First-principles data

compound; symmetry; case; functional; result; lab value
hexagonal AgMnAs; P-62m, no. 189; -; r2SCAN; formation energy -0.1 eV/atom; -
monoclinic LiFeAsO4Cl; P21/m, no. 11; -; r2SCAN+U; theoretical least direct gap 2.49 eV; -
triclinic MoLaO4; P-1, no. 2; -; r2SCAN; volume 14 Å³/atom; -
orthorhombic FeLi2H6; Imm2, no. 44; -; r2SCAN; "density 1.78 g/cm³; energy above competing phases 57 meV/atom; cohesive energy 2.61 eV/atom"; -
hexagonal GaTaIr2; P63/mmc, no. 194; -; PBE; volume 16 Å³/atom; -
monoclinic BeB2O4; Cc, no. 9; no spin; PBE; volume 7 Å³/atom; -
orthorhombic GaFe3O6; Ima2, no. 46; -; r2SCAN+U; theoretical least direct gap 1.41 eV; -
cubic Mo2NaF7; Fm-3m, no. 225; transition: Néel; r2SCAN+U fit to orders; "mean-field Néel temperature by the fit to orders 377 K; Curie-Weiss temperature by the fit to orders -386 K; magnon bandwidth by the fit to orders 65 meV; magnon speed by the fit to orders 23.1 km/s"; -
cubic Pd3Y4Sb4; P-43m, no. 215; -; PBE; volume 25 Å³/atom; -
NaLaEuF6; P3; -; r2SCAN; theoretical band gap 0.7 eV; -
tetragonal V3MnO4; I4/mmm, no. 139; double counting: following, kelvin: 600; PBEsol+DMFT at 600 K, paramagnetic; "paramagnet's gap by DMFT 2.8 eV; paramagnet's largest lasting local moment along one axis by DMFT 4.8 μB; largest instantaneous local moment along one axis by DMFT 4.84 μB"; -
hexagonal perovskite barium vanadium trisulfide; -; -; r2SCAN; volume 22 Å³/atom; volume 22.06 Å³/atom (diffraction)
monoclinic Fe2Rb3Br2Cl7; C2/m, no. 12; -; r2SCAN+U+rVV10; density 3.44 g/cm³; -
hexagonal YLiB2C6; P-6m2, no. 187; -; r2SCAN; volume 10 Å³/atom; -
tetragonal MoAuKS4; I-4, no. 82; -; r2SCAN; theoretical least direct gap 1.48 eV; -
orthorhombic CrRb2BrCl3; Aea2, no. 41; -; r2SCAN+U+rVV10; volume 30 Å³/atom; -
cubic Sm3CSb; Pm-3m, no. 221; -; PBEsol; "density 8.08 g/cm³; states at Fermi level 0.57 per eV per atom"; -
rhombohedral potassium iodate; R3c, no. 161; -; r2SCAN; formation energy -1.0 eV/atom; KIO3 (P1): formation enthalpy -121.69 kcal/mol (298 K)
NiRh3Al3; R-3; -; r2SCAN; formation energy -0.9 eV/atom; -
K6CaSi8; Pa-3; -; r2SCAN; theoretical least direct gap 2.09 eV; -
trigonal lithium hexafluoroplumbate(IV); P-31m, no. 162; -; r2SCAN; formation energy -2.6 eV/atom; -
tetragonal NbCs2SBr5; I4mm, no. 107; -; HSE06; net magnetic moment 0.0 μB/atom; -
tetragonal RhCsF4; P4/mbm, no. 127; -; HSE06; theoretical least direct gap 2.58 eV; -
orthorhombic NiRbO; Cmcm, no. 63; -; r2SCAN; formation energy -1.0 eV/atom; -
Ra2ThP2; R-3m; -; r2SCAN+rVV10; "density 6.47 g/cm³; energy above competing phases 52 meV/atom; cohesive energy 4.54 eV/atom; states at Fermi level 0.53 per eV per atom"; -
orthorhombic Ga2NiY6; Immm, no. 71; -; r2SCAN; "largest atomic moment 0.18 μB; magnetisation 0.00 T; size of the spin polarisation at Fermi level 0.0 %; lead of parallel spins over the best other order -2.5 meV per magnetic atom"; -
KCuSc2S4; Cmcm; -; r2SCAN; net magnetic moment 0.0 μB/atom; -
monoclinic NaH2P3O6F6; C2/c, no. 15; -; PBE0; volume 19 Å³/atom; -
demicheleite-(I) (bismuth thioiodide); -; -; HSE06; theoretical least direct gap 2.45 eV; smallest direct gap 1.63 eV (room-temperature photoluminescence peak)
tetragonal SnIn2Te4; I-4, no. 82; -; r2SCAN+rVV10; volume 35 Å³/atom; -
LuCuS2; Cm; -; HSE06; theoretical least direct gap 2.60 eV; -
2H-WSeS; P63mc; -; r2SCANh; net magnetic moment 0.0 μB/atom; -